1. B4 MgSe, under biaxial strain of +1.2% in the (10-10) plane: GW (G₀W₀@r2SCAN) calculated lowest direct band-gap energy E_dir 4.444 eV; vs measured: unstrained MgSe (zincblende, F-43m): band gap 4.0 eV
2. CrFeNb2 [Fm-3m]: PBEsol+DMFT largest long-lived d-shell local moment in the paramagnetic state 0.421 Bohr magnetons, instantaneous d-shell moment (maximum over sites) 1.851 Bohr magnetons, m*/m_band 1.430
3. Pd10ZnHg [C2/m]: HSE volume 15.2 Å3/atom
4. L12 FeNi3 [Pm-3m], under biaxial strain of +2.4% in the (001) plane: HSE12s volume 11.8 Å3/atom; vs measured: unstrained FeNi3 (Pm-3m): volume 11.14 Å³/atom (diffraction)
5. A15 Cr3Si, (111) biaxial strain, ε_∥ = -3%, ε_⊥ = 0: r²SCAN (remark: doubtful) strain energy 43.65 meV per atom
6. Ga4N2PSb [Cm]: r2SCAN+SOC (remark: doubtful: it includes the strain energy of another functional's geometry) enthalpy of formation -0.07 eV per atom
7. Ag2BiGaTe4 [I-4]: r2SCAN+D3(BJ) average electron effective mass 0.35 m_0
8. MgHg5Se4Te2 [P3m1], -2% biaxial strain in the (0001) plane: GGA-PBEsol (remark: without LO-TO splitting) top zone-centre optical mode 263 1/cm